Simulation summary

When Sr2ZnUO6 (space group P21/c) is calculated with HSE06, the theoretical energy gap is 3.66 eV.
We ran HSE06 on In15IrSe16S8 (space group Cm, #8) and found that its theoretical energy gap is 1.65 eV.
When Ca3Si2O7 (space group Ima2) is calculated with r²SCAN, the theoretical energy gap is 5.36 eV.
When Ag2SiP2 (space group I-42d) is calculated with an optimally tuned hybrid with spin-orbit coupling, the theoretical energy gap is 0.66 eV.
We ran r2SCANh on Cu16Zn8Sn7MoS32 (space group Cm) and found that its theoretical energy gap is 1.22 eV.
We ran r2SCAN+U+rVV10 on MgW2O6 (space group Pmn21, #31) and found that its theoretical energy gap is 0.80 eV.
We ran r2SCAN+rVV10 on CuInSiSe4 (space group I-4) and found that its theoretical energy gap is 1.43 eV.
When CsPr2Ag3Te5 (space group Cmcm) is calculated with HSE06 (remark: 4f levels left out), the theoretical energy gap is 1.54 eV.
We ran DD-r2SCANH with spin-orbit coupling on M'-type yttrium tantalate and found that its theoretical energy gap is 6.63 eV. Measurements on it find a band gap of 5.1 eV (powder, absorption edge and luminescence excitation).
We ran HSE06 on GaSiTe (space group R-3m) and found that its theoretical energy gap is 1.38 eV.
We ran r2SCAN+rVV10 on TbRhSb (space group Pnma, #62) (remark: 4f levels left out) and found that its theoretical energy gap is 0.00 eV.
When Y2Ti3O9 (space group Pnma, #62) is calculated with HSE06, the theoretical energy gap is 4.23 eV.